Crystal, Space group, Case, experimental value, Theory, Result
normal spinel MgAl₂O₄, -, -, "highest zone-centre phonon 768 cm⁻¹ (cubic spinel, single crystal, confocal Raman)", "r2SCAN, harmonic", "lowest zone-centre optical mode frequency calculated with r2SCAN (negative if imaginary) 266 cm⁻¹; highest zone-centre mode frequency from r²SCAN, neglecting LO–TO splitting 769 cm⁻¹; lowest cell-doubling phonon frequency (r2SCAN, negative if imaginary) 143 cm⁻¹; r2SCAN imaginary soft-mode frequency (most negative value, 0 if none) 0 cm⁻¹; r²SCAN maximum phonon frequency ω_max 855 cm⁻¹; average phonon frequency ⟨ω⟩ calculated with r2SCAN 473 cm⁻¹"
B2AsP, I-42d, -, -, DD-RSH-CAM with spin-orbit coupling, calculated band gap E_g 1.80 eV
AgGaGeSiP4, I-4, "temperature: 300, grain: 50", -, r²SCAN, "c-axis lattice thermal conductivity at 300 K from the Boltzmann transport equation with r2SCAN 16.26 W/mK; κ_L/κ_L,bulk for a grain size of 50 nm (r2SCAN, 300 K) 25 %"
Ba1 Ga12 O19, "P6₃mc, no. 186", -, -, r²SCAN, formation energy from the elements -2.17 eV atom⁻¹
B1 Ba1 F3 O1, "P2₁/c, no. 14", -, -, rev-vdW-DF2, formation energy from the elements -3.43 eV atom⁻¹
NiZnAl4, P4/mcc, "(100) surface, no spin", -, r²SCAN, surface formation energy 1.22 J/m2
In3 Ti5, "P6₃/mcm, no. 193", -, -, "r2SCAN, from the Fermi surface", direction-averaged plasma frequency 1.19 eV
Bi2MnTiO6, R3, (2-1-13) surface, -, r2SCAN+U, surface formation energy 0.84 J/m2
Zn4SiO6, I-42d, "temperature: 300, bands: hse06, carriers: electrons, doping: 19", -, r2SCAN's bands fitted to HSE06's (without spin-orbit coupling), electronic gap of the bands employed (HSE06 hybrid functional) 3.79 eV
ordered Mg₀.₇₅Cd₀.₂₅Te, "P4̄m2, no. 115", -, -, r2SCAN+rVV10, min. optical phonon freq. (Γ point) 36 cm⁻¹; highest phonon frequency at Γ with the non-analytical term correction 288 cm⁻¹; mean infrared-active phonon frequency 194 cm⁻¹
As1 Ga1 Se1 Si1, "P3̄m1, no. 164", -, -, HSE06, calculated band gap E_g 1.24 eV
Cs2 Te2 Zn1, "Ibam, no. 72", -, -, HSE06, V/N 43.7 Å³/atom